Within PBEsol, K$_{3}$RbBeAs$_{2}$ in R3m (remark: without LO-TO splitting) is found to have a top zone-centre optical mode of 772 cm⁻¹.
Within HSE06, IrPtNi2Si2 in P4mm (remark: without LO-TO splitting) is found to have a top zone-centre optical mode of 457 cm⁻¹.
Within PBEsol, NbPt in Amm2 (remark: without LO-TO splitting) is found to have a top zone-centre optical mode of 223 cm⁻¹.
Within HSE06, tetragonal zircon BiVO$_{4}$ (+1.6% [100] uniaxial strain) (remark: without LO-TO splitting) is found to have a top zone-centre optical mode of 899 cm⁻¹. In experiments on unstrained BiVO4 (I41/amd), the highest zone-centre phonon is 858 cm⁻¹ (Raman).
Ga$_{2}$Al$_{3}$Sb$_{5}$ in R3m was studied in r2SCAN (remark: without LO-TO splitting), where its top zone-centre optical mode equals 330 cm⁻¹.
Within PBEsol, L12 TiPd3 in Pm-3m (+1.5% biaxial strain in the (111) plane) (remark: without LO-TO splitting) is found to have a top zone-centre optical mode of 217 cm⁻¹.
Ca$_{2}$MgTe$_{3}$ in P-3m1 was studied in SevenNet-0 (machine-learned potential) (remark: without LO-TO splitting), where its top zone-centre optical mode equals 218 cm⁻¹.
Within r2SCAN, MgH$_{4}$O$_{2}$Cl$_{2}$ in C2/m (remark: without LO-TO splitting) is found to have a top zone-centre optical mode of 3615 cm⁻¹.
Within PBEsol, InAlTe2 in I4/mcm (remark: without LO-TO splitting) is found to have a top zone-centre optical mode of 330 cm⁻¹.
In4BSb5 in R3m was studied in r2SCAN (remark: without LO-TO splitting), where its top zone-centre optical mode equals 517 cm⁻¹.
Within AM05, LaAuGa$_{2}$ in R-3m (remark: without LO-TO splitting) is found to have a top zone-centre optical mode of 182 cm⁻¹.
Within SG4, Zr3TaN in Pm-3m (remark: without LO-TO splitting) is found to have a top zone-centre optical mode of 536 cm⁻¹.